In experiments on Co (Fm-3m), the saturation moment per atom is 1.7 μB (fcc, approximate value). With r2SCAN, we obtain for Co in Fm-3m a magnetic moment of 1.8 Bohr magnetons per atom.
Calculations on Pd3Co2NiSi3 in Pm, No. 6 with LDA (remark: doubtful: the run may have ended in a false, metastable or unconverged electronic or spin state) yield a magnetic moment of 0.0 Bohr magnetons per atom.
With LDA, we obtain for RuCo2 in C2/m, No. 12 a magnetic moment of 0.7 Bohr magnetons per atom.
With LDA, we obtain for kappa-Fe3AlC in Pm-3m a magnetic moment of 0.6 Bohr magnetons per atom.
Calculations on Mo3VTe8 in P-6m2, No. 187 with rev-vdW-DF2 yield a magnetic moment of 0.1 Bohr magnetons per atom.
Calculations on Cd4Mn7CoO16 in P-4m2, No. 115 with r2SCAN yield a magnetic moment of 1.1 Bohr magnetons per atom.
Calculations on Na4V5O12 in P-3 with r2SCAN yield a magnetic moment of 0.2 Bohr magnetons per atom.
With HSEsol, we obtain for La4Al3FeO12 in Im-3m, No. 229 (+1.2% biaxial strain in the (001) plane) a magnetic moment of 0.1 Bohr magnetons per atom.
Experimentally, Fe0.5Ni0.5 (alloy, Fm-3m) has a saturation moment per atom of 1.56 μB (single crystal, 300 K, disordered, volume magnetization). With PBE, we obtain for NiFe in P2/m, No. 10 a magnetic moment of 1.6 Bohr magnetons per atom.
Calculations on Fe2PtNi9 in P4/mmm, No. 123 (+3% biaxial strain in the (001) plane) with PBEsol yield a magnetic moment of 1.0 Bohr magnetons per atom.
Calculations on BaCaRuO4 in I4mm with PBE yield a magnetic moment of 0.1 Bohr magnetons per atom.
Measurements on unstrained CdCr2Se4 (Fd-3m) find a saturation moment per atom of 0.8443 μB (single crystal, 4.5 K, dc saturation magnetization at 60 kOe). Calculations on CdCr2Se4 spinel (+2% uniaxial strain along [111]) with PBE yield a magnetic moment of 0.9 Bohr magnetons per atom.
With r2SCAN+rVV10, we obtain for SrPbRu2O6 in I-42m, No. 121 a magnetic moment of 0.4 Bohr magnetons per atom.
Calculations on MnCo4Ni3 in P-4m2, No. 115 (-1.5% biaxial strain in the (100) plane) with PBEsol yield a magnetic moment of 1.4 Bohr magnetons per atom.
With MS2, we obtain for Co2CO in P-6m2, No. 187 a magnetic moment of 0.5 Bohr magnetons per atom.
With PBE, we obtain for Fe3TlTe3 in P63/m (+1.6% uniaxial strain along [0001]) a magnetic moment of 0.9 Bohr magnetons per atom.
Calculations on K2Mn4O9 in P4_2/m, No. 84 with PBE+U yield a magnetic moment of 0.8 Bohr magnetons per atom.
With WC, we obtain for Cr3PtN in Pm-3m, No. 221 (spins ferromagnetic) a magnetic moment of 0.1 Bohr magnetons per atom.
With PBE, we obtain for CrCo3 in R-3m, No. 166 a magnetic moment of 0.9 Bohr magnetons per atom.
Calculations on a sheet of VS2 with PBEsol (remark: doubtful: a reported test of magnetic order or of stability may not show what is said of it) yield a magnetic moment of 0.1 Bohr magnetons per atom.
Calculations on a 2D sheet of Hf2VS4Se2 with r2SCAN yield a magnetic moment of 0.1 Bohr magnetons per atom.
Calculations on ScCuMn3O8 in P6_3mc, No. 186 with PBE+U yield a magnetic moment of 0.7 Bohr magnetons per atom.
With PBEsol, we obtain for CrZrN2Cl in F222, No. 22 a magnetic moment of 0.0 Bohr magnetons per atom.
With WC, we obtain for Co2CuAl in P4/mmm a magnetic moment of 0.3 Bohr magnetons per atom.